First-principles data

According to DFT (r2SCAN), NaHSe (space group Cc) has a magnetic moment of 0.00 μ_B/atom.
At the DFT (r2SCAN) level, Gd6Ni2Sn (space group Immm) shows an E_f of -0.35 eV/atom.
At the hybrid DFT (HSE06) level, F4 Lu1 Rb1 (space group P4/mmm, No. 123) shows an E_f of -3.75 eV/atom.
According to DFT-PBE, Bi1 Mn3 Rh4 (space group R-3m, No. 166) has a magnetic moment of 1.74 μ_B/atom.
At the DFT-PBE level, Al4 C5 Si2 (space group R-3m, No. 166) shows a density ρ of 3.01 g/cc, an energy relative to competing phases of 68 meV/atom and a cohesive energy per atom of 5.71 eV/atom.
According to PBEsol+DMFT at 600 K with a fixed double counting, paramagnetic, Fe4 Sb1 Sn1 Ti2 (space group R-3m, No. 166) (double counting: fixed, kelvin: 600) has a gap in the paramagnetic DMFT spectral function of 0.0 eV, a m*/m_band (DMFT) of 2.1, a DMFT-calculated electronic heat capacity coefficient per f.u. of 48.5 mJ/(mol K²), a largest long-lived local moment along one axis in paramagnetic DMFT of 0.6 μB and a maximum root-mean-square z component of the instantaneous local moment in DMFT of 1.77 μB.
At the DFT-PBE level, O3 Rb2 Th1 (space group C2/m, No. 12) shows an E_f of -2.52 eV/atom.
According to DFT-PBEsol, RuO2 (space group P42/mnm) has an E_f of -1.11 eV/atom. When it is measured, the formation enthalpy is -305.1 kJ/mol (298 K, Kubaschewski thermochemical tables).
According to DFT (r2SCAN), ThNH (space group F-43m) has a theoretical electronic band gap of 2.74 eV.
According to DFT (r2SCAN), C1 Co1 Y1 (space group P4₂/mmc, No. 131) (no spin) has a volume of 15.0 A^3/atom.
According to r2SCAN+U, orthorhombic TbMnO₃ has a density ρ of 7.60 g/cc and an energy relative to competing phases of -38 meV/atom.
According to DFT-PBE, Br1 Cl8 Cu1 (space group P1, No. 1) has a density ρ of 1.83 g/cc, an energy relative to competing phases of 64 meV/atom and a cohesive energy per atom of 1.76 eV/atom.
At the DFT (r2SCAN) level, As4 Ba1 Pd4 (space group I422, No. 97) shows a density ρ of 7.65 g/cc, an energy relative to competing phases of 155 meV/atom, a cohesive energy per atom of 3.83 eV/atom and a N(EF) of 0.60 per eV per atom.
At the DFT (r2SCAN) level, ordered Sr₀.₅Ca₀.₅Ga₂ (space group P-6m2, No. 187) shows a density ρ of 4.94 g/cc, an energy relative to competing phases of 31 meV/atom, a cohesive energy per atom of 3.11 eV/atom and a N(EF) of 0.22 per eV per atom.
According to DFT (r2SCAN), KNa2VO4 (space group I-42m) has a volume of 14.9 A^3/atom.
At the hybrid DFT (HSE06) level, B1 C4 N1 (space group P3m1, No. 156) shows an E_f of -0.29 eV/atom.
According to DFT (r2SCAN), Ca1 Co2 Mn1 O6 (space group Cmcm, No. 63) has a magnetic moment of 0.00 μ_B/atom.
According to DFT-PBE, Hf1 Mo2 (space group Fd-3m, No. 227) has a shear modulus of 67 GPa and a Young's modulus (Y) of 181 GPa.
According to DFT (r2SCAN), ZrHg2GeTe (space group P4/nmm) has an E_f of -0.53 eV/atom.
At the DFT-PBE level, Au1 Be5 (space group F-43m, No. 216) shows a magnetic moment of 0.00 μ_B/atom.
According to hybrid DFT (HSE06), Ag1 Nb1 Rb2 S4 (space group Fddd, No. 70) has a theoretical electronic band gap of 3.13 eV.
At the AFQMC on the volume (with the RPA's size correction and r2SCAN+rVV10's curve) level, Al1 F4 Na1 (space group Cmcm, No. 63) shows an AFQMC atomic volume of 11.94 A^3/atom and a B0 (AFQMC) of 66 GPa. Measurements on Al1 F4 Na1 (Cmcm) find a volume of 11.86 Å³/atom (293 K, diffraction).
At the linear response in PBEsol level, Mg2 Pd1 Pr1 Sn1 (space group I4/mmm, No. 139) shows an electron-phonon interaction constant λ of 0.28.
At the hybrid DFT (HSE06) level, Ge3 Mn2 O8 (space group R-3m, No. 166) shows an E_f of -1.79 eV/atom.
At the DFT (r2SCAN) level, F6 Hg1 Sr2 (space group P-3m1, No. 164) shows a density ρ of 5.83 g/cc, an energy relative to competing phases of 6 meV/atom and a cohesive energy per atom of 4.39 eV/atom.
At the DFT (r2SCAN) level, TlCa2AsTe4 (space group Cm) shows an E_f of -0.96 eV/atom.
At the r2SCAN+rVV10 level, Zr2PSe2 (space group R-3m) shows a volume of 22.4 A^3/atom.
At the DFT (r2SCAN) level, Li3Al3Sb2As2 (space group F-43m) shows a volume of 22.1 A^3/atom.
According to DFT (r2SCAN), Na2 Ni1 P2 (space group Cmcm, No. 63) has a magnetic moment of 0.00 μ_B/atom.
At the DFT (r2SCAN) level, B4 Co5 Gd2 (space group Fmmm, No. 69) shows a density ρ of 8.68 g/cc, an energy relative to competing phases of 21 meV/atom, a cohesive energy per atom of 5.55 eV/atom and a N(EF) of 0.29 per eV per atom.
According to DFT (r2SCAN), Li1 S2 Sb1 (space group Pna2₁, No. 33) has a magnetic moment of 0.00 μ_B/atom.
At the DFT (r2SCAN) level, As1 Mn3 N1 (space group P-4m2, No. 115) shows a density ρ of 6.09 g/cc, a cohesive energy per atom of 3.92 eV/atom and a N(EF) of 0.13 per eV per atom.